First-principles data

Crystal  Symmetry  lab value  Theory  Remark  Result
TlAsS2  P2_1/c  -  HSE06  -  formation energy -0.29 eV per atom
fluorite CdF2  -  highest zone-centre phonon 315 cm⁻¹ (300 K, Raman scattering)  optB86b-vdW  without LO-TO splitting  highest zone-center phonon frequency 302 cm⁻¹
skutterudite CoP3  -  a = 7.707 Å (skutterudite, 298 K)  HSE06+D3  -  lattice constant a 7.566 Å
cotunnite-type ThS2  -  -  vdW-DF3-opt2  -  calculated band gap 0.86 eV
Ag2GeS3  Cmc2_1  a = 11.79, b = 7.075, c = 6.342 Å (powder XRD refinement, on the paper's own axes)  HSE06  -  lattice constant a 11.999 Å; lattice constant b 7.039 Å; lattice constant c 6.463 Å
wurtzite ZnS  -  a = 3.819, c = 6.247 Å (wurtzite)  vdW-DF-cx  -  lattice constant a 3.796 Å; lattice constant c 6.233 Å
rock-salt PbSe  -  smallest direct gap 0.29 eV (rocksalt, 300 K, direct)  HSE06+D3  -  calculated least direct gap 0.57 eV
Ni3(BO3)2  Pnnm  a = 4.459, b = 5.396, c = 8.297 Å (diffraction, on the paper's own axes)  PBE+U  -  lattice constant a 4.521 Å; lattice constant b 5.497 Å; lattice constant c 8.445 Å